First-principles data

compound; space group; case; method; remark; calculated Eg [eV]; lab value
β-InSe; -; -; HSE06@PBE; -; 0.98; band gap = 1.27 eV (300 K, optical absorption)
NiPdRh4S8; F-43m, No. 216; 3 GPa; PBEsol; -; 0.00; -
Li2HfF6; P-31m, No. 162; -; HSE06@PBE; -; 10.10; -
PbBiGaTe4; I-4m2, No. 119; -; r2SCAN; -; 0.00; -
CdZnSe2; P-4m2, No. 115; -; PBE0@PBE; -; 2.45; CdZnSe2 (alloy, F-43m): band gap = 2.1 eV (experimental value quoted from Adachi's 2009 compilation)
FeSe; F-43m, No. 216; -; LDA; not the ground state; 0.00; -
GaBNAs; P-6m2, No. 187; -; r²SCAN+D3(BJ); -; 0.34; -
SnSe; -; sheet, +4.5% biaxial strain in its plane; r2SCAN; doubtful: it relaxed to a cell whose proportions differ from the given one's by over 8%; 1.77; -